{"compound": "wurtzite BeSe", "space_group": "P63mc", "method": "DFT (r2SCAN)", "elastic modulus C33 [GPa]": 185.2, "elastic modulus C44 [GPa]": 46.67}
{"compound": "orthorhombic Ge1 In2 P1 W2", "space_group": "Amm2", "method": "PBE+D3(BJ)", "formation enthalpy [eV per atom]": 0.08}
{"compound": "orthorhombic Ge1 O4 Zr1", "space_group": "Cmmm", "method": "DFT (PBEsol)", "maximum distance from Ge to its first-shell neighbors [Å]": 1.961}
{"compound": "monoclinic Ge1 Ni4 Si3", "space_group": "Pm", "system": "-2.25% biaxial strain in the (001) plane", "method": "DFT (PBE)", "DOS within ~0.2 eV of E_F [states/eV per atom]": 0.323, "strain energy per atom [meV/atom]": 10.24, "average in-plane stress (tensile positive) [GPa]": -5.942}
{"compound": "rhombohedral Cd4 Hg1 S3 Se2", "space_group": "R3m", "method": "DFT (PBEsol)", "formation enthalpy [eV per atom]": -0.51}
{"compound": "MnCoNi6", "space_group": "P4/mmm", "system": "+1.6% biaxial strain in the (001) plane", "method": "DFT (PBEsol)", "atomic volume [A^3/atom]": 10.8}
{"compound": "monoclinic Mn1 Nb1 Sn2", "space_group": "P2₁", "method": "PET-OMat-S (machine-learned potential)", "B_0 [GPa]": 85}
{"compound": "monoclinic Ge1 N8 Si3 Sn2", "space_group": "Pm", "method": "PW91", "computed minimum direct band gap [eV]": 1.964}
{"compound": "WAl12", "space_group": "Im-3", "method": "PET-OMat-S (machine-learned potential)", "atomic volume [A^3/atom]": 16.8}
{"compound": "rhombohedral Al2 La1 Lu1 O6", "space_group": "R32", "method": "HSE06@PBE", "computed minimum direct band gap [eV]": 7.103}
{"compound": "rock-salt PbTe", "space_group": "Fm-3m", "system": "+2.4% uniaxial strain along [001]", "method": "DFT (PBE)", "lowest ω_opt(Γ) (< 0 if imaginary) [1/cm]": -39.88}
{"compound": "HfTiO4", "space_group": "P2/c", "system": "-0.8% biaxial strain in the (001) plane", "method": "DFT (PBE)", "maximum distance from Hf to its first-shell neighbors [Å]": 2.203, "strain along the (001) plane normal [%]": 0.598}
{"compound": "rhombohedral Al2 Ga3 Sb5", "space_group": "R3m", "system": "-1.5% uniaxial strain along [1-100]", "method": "MACE-MPA-0 (machine-learned potential)", "strain energy per atom [meV/atom]": 1.476, "uniaxial normal stress (compression negative) [GPa]": -1.046}
{"compound": "monoclinic Al10 Co3 Pt1 Rh1", "space_group": "Pm", "system": "+2.25% biaxial strain in the (001) plane", "method": "PET-OMAD-S (machine-learned potential)", "strain energy per atom [meV/atom]": 10.94, "average in-plane stress (tensile positive) [GPa]": 4.799}
{"compound": "trigonal Ga3 In1 N3 Sb1", "space_group": "P3m1", "method": "DFT (LDA)", "DOS within ~0.2 eV of E_F [states/eV per atom]": 0.127}
{"compound": "rhombohedral Li1 Mg1 Mn3 O8 Zn1", "space_group": "R3m", "system": "-2.25% biaxial strain in the (0001) plane", "method": "optB88-vdW", "DOS within ~0.4 eV of E_F [states/eV per atom]": 0.202, "spin polarization near the Fermi level [%]": -97.13, "highest spin magnetic moment among all atomic sites [μB]": 2.393}
{"compound": "cubic Ni2 Ru1 Si1", "space_group": "Fm-3m", "method": "DFT (PBE)", "computed bandgap [eV]": 0.00}
{"compound": "SrI2", "space_group": "Fm-3m", "system": "+3% biaxial strain in the (001) plane", "measured": "unstrained SrI2 (Pbca): volume 41.18 Å³/atom (diffraction)", "method": "SevenNet-0 (machine-learned potential)", "atomic volume [A^3/atom]": 45.8}
{"compound": "tetragonal Cu1 Hg3", "space_group": "I4/mmm", "method": "DFT (PBE)", "DOS within ~0.2 eV of E_F [states/eV per atom]": 0.323, "average band velocity magnitude at E_F [10⁵ m/s]": 10.20}
{"compound": "cubic Mg4 N4 Zr1", "space_group": "P-43m", "system": "+1.5% biaxial strain in the (001) plane, other dimensions held", "method": "DFT (PBE)", "lowest ω_opt(Γ) (< 0 if imaginary) [1/cm]": 189.2, "mean electronic dielectric constant ε_∞": 5.926}
{"compound": "cubic Cd1 Ga2 S4", "space_group": "Fd-3m", "system": "-2.4% uniaxial strain along [001]", "measured": "unstrained Cd1 Ga2 S4 (I-4): volume 22.37 Å³/atom (diffraction)", "method": "MACE-MPA-0+D3(BJ) (machine-learned potential)", "atomic volume [A^3/atom]": 19.8}
{"compound": "rhombohedral Si7 Sn3", "space_group": "R3m", "system": "-0.8% biaxial strain in the (0001) plane", "method": "DFT (r2SCAN)", "strain energy per atom [meV/atom]": 1.671, "average in-plane stress (tensile positive) [GPa]": -1.398}
{"compound": "MnP-type PdSi", "measured": "density 7.69 g/cm³, a = 5.617, b = 3.391, c = 6.153 Å (diffraction, on the paper's own axes)", "method": "DFT (PBEsol)", "D_calc [g cm⁻³]": 7.678, "average distance from each atom to its closest neighbor [Å]": 2.431, "cell length a [Å]": 5.546, "cell length b [Å]": 3.446, "c [Å]": 6.089, "Pd-site bond length averaged over the 10 nearest neighbours [Å]": 2.651}
{"compound": "orthorhombic Ge1 Si3 Sn2", "space_group": "Imm2", "method": "DFT (PBE)", "DOS within ~0.2 eV of E_F [states/eV per atom]": 0.086}
{"compound": "rhombohedral Cd1 Pb1 Se1 Te1", "space_group": "R3m", "system": "at 6 GPa", "method": "hybrid DFT (HSE06)", "computed minimum direct band gap [eV]": 1.336}
{"compound": "trigonal Ag1 O1 S1 Sc1", "space_group": "P3m1", "method": "DFT (PBEsol)", "D_calc [g cm⁻³]": 4.781, "average distance from each atom to its closest neighbor [Å]": 2.208, "cell length a [Å]": 3.628, "c [Å]": 6.121, "Sc-site bond length averaged over the 4 nearest neighbours [Å]": 2.164}
{"compound": "Hg5S2Se2Te", "space_group": "Imm2", "method": "DFT (PBE)", "remark": "doubtful: it includes the strain energy of another functional's geometry", "formation enthalpy [eV per atom]": -0.19}
{"compound": "trigonal Al3 Ga1 In2 P6", "space_group": "P3m1", "method": "PET-OMat-S (machine-learned potential)", "atomic volume [A^3/atom]": 22.6}
{"compound": "rhombohedral Ge1 Si6 Sn1", "space_group": "R3m", "system": "at 3 GPa", "method": "DFT (LDA)", "atomic volume [A^3/atom]": 20.8}
{"compound": "O1 Zn1", "system": "+0.75% uniaxial strain along [11-20]", "measured": "unstrained O1 Zn1 (P63mc): band gap 3.37 eV (powder, 10 K, photoluminescence)", "method": "HSE06@PBE", "computed bandgap [eV]": 2.57}
{"compound": "tetragonal Fe1 Ni1 Pd1 Pt1", "space_group": "P4/mmm", "system": "+1.2% biaxial strain in the (001) plane", "method": "DFT (PBEsol)", "strain along the (001) plane normal [%]": -1.553}
{"compound": "tetragonal O4 Si1 Sn1", "space_group": "P-42₁m", "method": "MACE-MPA-0 (machine-learned potential)", "atomic volume [A^3/atom]": 10.2}